Simulation summary

Nb<sub>4</sub>Mo(110) (space group I4/m) (5.1 Å film) was studied in DFT-r2SCAN, where its density of states within about 0.2 eV of the Fermi energy equals 1.198 states/eV per atom.
Within HISS+SOC, TaNb<sub>2</sub>C<sub>3</sub>(100) (space group P4/nmm) (7.9 Å film) (remark: doubtful: it includes the strain energy of another functional's geometry) is found to have a surface formation energy of 3.63 J m⁻².
Within DFT (LDA), TiV<sub>5</sub>(100) (space group Cmmm) (8.6 Å film) is found to have a work function φ of 4.38 eV.
Within DFT-PBEsol, a neutral Ga vacancy (site 1 of 4) in Y2AgGa9 (space group P4/mmm) (24-atom cell) is found to have a density of states within about 0.4 eV of the Fermi energy of 0.373 states/eV per atom.
Within DFT-PBEsol, Cu3AsS4 (space group P-43m) is found to have a density of states within about 0.4 eV of the Fermi energy of 0.400 states/eV per atom.
Within DFT-r2SCAN, yttrium nickelate(001) (space group Pnma) (5.1 Å film) is found to have a mean nearest-neighbor separation of 1.938 Å, a separation of the film's two opposite outermost atomic planes of 4.211 Å and a smallest interatomic separation of 1.841 Å.
Ti incorporated on the Nb sublattice in NbWCo<sub>4</sub> (space group P-3m1) (1 in 6) was studied in DFT-r2SCAN, where its density of states within about 0.4 eV of the Fermi energy equals 1.422 states/eV per atom.
Zr<sub>8</sub>Se<sub>3</sub>S (space group Imm2) was studied in PET-OMAD-S (machine-learned potential), where its formation energy from the elements equals -1.00 eV atom⁻¹.
Within DFT-r2SCAN, Ru<sub>2</sub>RhNi<sub>2</sub>Al<sub>5</sub>(110) (space group P4mm) (4.2 Å film) is found to have a work function φ of 4.81 eV.
rhombohedral elemental antimony (space group R-3m) was studied in DFT-HSE06 (remark: doubtful), where its density of states within about 0.4 eV of the Fermi energy equals 0.107 states/eV per atom.
TiAg<sub>2</sub>Cu<sub>3</sub>Al<sub>4</sub> (space group Cm) was studied in DFT-PBEsol, where its lattice constant a equals 13.02 Å, its b equals 4.128 Å and its cell length c equals 6.404 Å.
Within r²SCAN+rVV10, the (110) surface of IrCo2Ga (space group F-43m) (4.1 Å film) (remark: doubtful) is found to have a near-E<sub>F</sub> spin polarization of -29.70 %.
Within B3PW91, a neutral Si vacancy in BaSrSi (space group F-43m) (24-atom cell) (remark: doubtful) is found to have a calculated largest gap near E<sub>F</sub> of 0.274 eV and a calculated highest occupied to lowest unoccupied eigenvalue gap of 0.274 eV.
The (100) surface of TaIrO4 (space group C2/m) (11.9 Å film) was studied in DFT-PBEsol, where its ionisation energy equals 6.27 eV.
Pt substituting for Ru (4-fold site) in Y3Ru3Ga8 (space group C2/m) (1 in 6) was studied in DFT-r2SCAN, where its energy of substitution equals -1.39 eV.
Na<sub>2</sub>ScO<sub>6</sub>I (space group R-3) was studied in DFT-PBEsol, where its reciprocal of the direction-averaged inverse hole effective mass equals 3.226 m_e, its Voigt–Reuss–Hill shear modulus equals 66.52 GPa, its Young's modulus E in the Hill approximation equals 169.5 GPa, its C<sub>11</sub> equals 235.9 GPa and its C<sub>12</sub> equals 76.48 GPa.
S incorporated on the O sublattice in Ca<sub>4</sub>OCl<sub>6</sub> (space group P6<sub>3</sub>mc) (1 in 4) was studied in r²SCAN+D3(BJ), where its energy of substitution equals 3.25 eV.
FePtAu<sub>4</sub> (space group C2/m) was studied in EAM (force field), where its cell volume per atom equals 15.6 Å^3/atom.
The (100) surface of Ga3Al2P5 (space group C2) (17.2 Å film) was studied in DFT-HSE06, where its calculated lowest direct bandgap equals 1.987 eV.
Within r²SCAN+SOC, Cl incorporated on the C sublattice in Nb<sub>2</sub>CN (space group P6<sub>3</sub>/mmc) (1 in 8) is found to have a density of states within about 0.4 eV of the Fermi energy of 0.393 states/eV per atom.
Within PET-MAD-S 1.6 (machine-learned potential), a neutral Ba vacancy in BaCuBi (space group P6<sub>3</sub>/mmc) (24-atom cell, from the pure elements) is found to have a formation energy E<sub>f</sub> of 3.66 eV.
Within DFT-r2SCAN, Ag3O4 (space group P21/c) is found to have a cell volume per atom of 13.1 Å^3/atom. In the lab, Ag3O4 (P21/c) shows a volume of 12.84 Å³/atom (diffraction).
Si incorporated on the Sn sublattice in tetragonal stannous oxide (1 in 16) was studied in PET-OMAD-S (machine-learned potential) (remark: doubtful: it includes the strain energy of another functional's geometry), where its energy of substitution equals 0.03 eV.
Within DFT-r2SCAN, a (010)-oriented film of Ti<sub>3</sub>V<sub>2</sub>C<sub>5</sub> (about 8 Å thick) is found to have a density of states within about 0.2 eV of the Fermi energy of 0.251 states/eV per atom.
Within DFT-r2SCAN, Ti<sub>4</sub>Ta<sub>4</sub>W<sub>3</sub>(110) (space group C2/m) (8.9 Å film) is found to have a mean nearest-neighbor separation of 2.639 Å, a separation of the film's two opposite outermost atomic planes of 8.084 Å and a smallest interatomic separation of 2.596 Å.
Hf substituting for Mo (site 1 of 2) in MoN (space group P63/mmc) (1 in 36) was studied in DFT-r2SCAN, where its density of states within about 0.4 eV of the Fermi energy equals 0.383 states/eV per atom.
Within DFT-r2SCAN, the (110) surface of rock-salt GaN (space group Fm-3m) (4.5 Å film) is found to have a surface formation energy of 2.38 J m⁻².
Within DFT-r2SCAN, CuNi<sub>5</sub>Sb<sub>2</sub> (space group I4/mmm) is found to have a formation energy from the elements of -0.06 eV atom⁻¹.
Neutral Y on the Ru site in KYRuH<sub>6</sub> (space group F-43m) (72-atom cell) was studied in vdW-DF2, where its net spin magnetization integrated over the cell equals 0.999 μB and its largest on-site spin moment equals 0.343 μB.
Within DFT-r2SCAN, a neutral O vacancy (next to 1 Al) in Sr4MoAlO8 (space group Cmmm) (28-atom cell, from the pure elements) is found to have a formation energy E<sub>f</sub> of 4.98 eV.
Ca<sub>4</sub>Bi<sub>2</sub>O (space group I4/mmm) was studied in EV93, where its reciprocal of the direction-averaged inverse hole effective mass equals 0.204 m_e.
Within DFT-HSE06, hafnium monoboride(001) (space group Cmcm) (11.2 Å film) (remark: doubtful: it includes the strain energy of another functional's geometry) is found to have a surface formation energy of 2.87 J m⁻².